Simulation summary

lawrencite (FeCl2) (R-3m) / PBE0 / electronic dielectric constant: 2.93
rutile ZnF2 (P42/mnm) / vdW-DF-cx / K0: 106 GPa; vs experiment: bulk modulus 110.54 GPa (rutile, 298 K, adiabatic, Hill average of single-crystal constants, ultrasonic pulse)
portlandite (Ca(OH)2) / optB88-vdW, Reuss's bound, as under hydrostatic pressure / K0: 35 GPa; vs experiment: bulk modulus 31.6 GPa (single crystal, Brillouin scattering)
columbite CoNb2O6 / r2SCAN+D3 / average volume per atom: 11.2 Å³ per atom; vs experiment: volume 11.32 Å³/atom (diffraction)
chalcopyrite TlCuSe2 / vdW-DF3-opt2 / average volume per atom: 26.0 Å³ per atom; vs experiment: volume 24.81 Å³/atom (diffraction)
Tl2O (R-3m) / r2SCAN+rVV10, corrected for spin-orbit coupling / theoretical minimum direct band gap: 0.81 eV
NaV2O4 (C2/c) / MS2 / longitudinal sound velocity: 5.88 km/s / transverse elastic wave velocity: 3.13 km/s / characteristic Debye temperature Θ: 388 K
α-Co2SiO4 / r2SCANh / average volume per atom: 10.4 Å³ per atom; vs experiment: volume 10.57 Å³/atom (diffraction)
rock-salt RbCl / r²SCAN / average volume per atom: 36.2 Å³ per atom; vs experiment: volume 35.63 Å³/atom (diffraction)
BIBO (BiB3O6) / RPBE (remark: it relaxed far from the starting structure) / static k value: 8.3; vs experiment: static permittivity 13.8 (α, single crystal, 298 K, eps33 component, constant stress, impedance method)
Be3Mn4Si3O12S (P-43n) / HSEsol / average volume per atom: 12.1 Å³ per atom; vs experiment: volume 12.14 Å³/atom (diffraction)
tetragonal Mo2N / r²SCAN / unit cell dimension a: 4.256 Å / cell length c: 7.922 Å; vs experiment: a = 4.21, c = 8.06 Å (tetragonal)